DFT results

Within DFT (LDA), Heusler AlRu2Nb is found to have a formation energy from the elements of -0.6 eV/atom.
Within DFT-PBE, HfO2 (Pca21) (remark: doubtful: it includes the strain energy of another functional's geometry) is found to have a formation energy from the elements of -3.5 eV/atom. In the lab, HfO2 (monoclinic, P21/c) shows a formation enthalpy of -1144.7 kJ/mol (298 K).
ordered In0.8Al0.2Sb (I-4) was studied in DFT (LDA) (remark: doubtful: it includes the strain energy of another functional's geometry), where its formation energy from the elements equals -0.1 eV/atom.
Within SevenNet-0 (machine-learned potential), MgSnO3 (C2/m) is found to have a formation energy from the elements of -2.1 eV/atom.
Within PET-OMat-S (machine-learned potential), Fe2Cr3 (C2/m) is found to have a formation energy from the elements of 0.1 eV/atom.
Within vdW-DF-C09, a sheet of VBiC2 (P3m1) (1 layer thick) is found to have a formation energy from the elements of 0.9 eV/atom.
NbTi2N3 (Immm) was studied in DFT-PBE, where its formation energy from the elements equals -1.5 eV/atom.
Within PET-OMAD-S (machine-learned potential), V2Cl (C222) is found to have a formation energy from the elements of -0.2 eV/atom.
AlIn3Ga4As8 (P3m1) was studied in DFT-PBE, where its formation energy from the elements equals -0.3 eV/atom.
TaWO4 (P-421m) was studied in DFT-r2SCAN, where its formation energy from the elements equals -2.4 eV/atom.
Within PET-OMat-S (machine-learned potential), Co2Rh (P3m1) is found to have a formation energy from the elements of 0.0 eV/atom.
Within DFT-PBEsol, Ga5Al3Te2Se2S4 (P1) is found to have a formation energy from the elements of -0.5 eV/atom.
Zr2GeSi3N8 (C2/m) was studied in DFT-PBE, where its formation energy from the elements equals -0.6 eV/atom.
RhLaGe3 (I4mm) was studied in WC, where its formation energy from the elements equals -0.8 eV/atom.
TaGeC2 (P63mc) was studied in PET-OMAD-S (machine-learned potential), where its formation energy from the elements equals 0.4 eV/atom.
Within DFT-PBE, AlInO3 (R32) (remark: doubtful: it includes the strain energy of another functional's geometry) is found to have a formation energy from the elements of -2.2 eV/atom.
SnPbI4 (R-3m) was studied in r2SCAN+rVV10 (remark: doubtful: it includes the strain energy of another functional's geometry), where its formation energy from the elements equals -0.9 eV/atom.
ordered Ge1.5Si1.5N4 (C2) was studied in MACE-MPA-0 (machine-learned potential), where its formation energy from the elements equals -0.5 eV/atom.
Within MACE-MPA-0 (machine-learned potential), ordered Mg0.75Zn0.25O (Pm-3m) is found to have a formation energy from the elements of -2.5 eV/atom.
A sheet of GeP was studied in DFT-PBEsol (remark: doubtful: it includes the strain energy of another functional's geometry), where its formation energy from the elements equals 0.0 eV/atom.
ZrSiO4 (P2) was studied in DFT-r2SCAN, where its formation energy from the elements equals -3.2 eV/atom. Measurements on ZrSiO4 (zircon, I41/amd) find a formation enthalpy of -2034.2 kJ/mol (298 K).
Within AM05, ordered Rb0.25Na0.75F (Pm-3m) is found to have a formation energy from the elements of -2.7 eV/atom.
CdPbSeTe (R3m) was studied in DFT-PBEsol, where its formation energy from the elements equals -0.4 eV/atom.
Within PBE+D3(BJ), SnGeSb4Se8 (Cm) is found to have a formation energy from the elements of -0.3 eV/atom.
Within SevenNet-0 (machine-learned potential), Sn2SiGeO8 (Pmmm) is found to have a formation energy from the elements of -1.8 eV/atom.
Within DFT-PBEsol, tetragonal TaNaO3 (P4/mbm) is found to have a formation energy from the elements of -2.7 eV/atom. In the lab, TaNaO3 (orthorhombic perovskite, Pnma) shows a formation enthalpy of -1378 kJ/mol, or -2.856 eV/atom (powder, 298 K, oxide melt solution calorimetry with thermochemical cycle).
Within r2SCAN+D3(BJ), Ga2In2Al4Te3Se5 (Pm) is found to have a formation energy from the elements of -0.6 eV/atom.
Within PW91, IrTiO4 (P21/c) (remark: doubtful: it includes the strain energy of another functional's geometry) is found to have a formation energy from the elements of -1.9 eV/atom.
ZrCl4 (P2/c) was studied in DFT (LDA), where its formation energy from the elements equals -2.2 eV/atom. Experimentally, it has a formation enthalpy of -234.17 kcal/mol (298 K, chlorination calorimetry).
Within r2SCAN+rVV10, Cs4Ag2SbBi (Amm2) (remark: doubtful: it includes the strain energy of another functional's geometry) is found to have a formation energy from the elements of -0.5 eV/atom.
Within DFT-PBEsol, Al3In3WO12 (R3) (remark: doubtful: it includes the strain energy of another functional's geometry) is found to have a formation energy from the elements of -2.2 eV/atom.
Within SevenNet-0 (machine-learned potential), Sn3Si2GeO12 (P2) is found to have a formation energy from the elements of -1.9 eV/atom.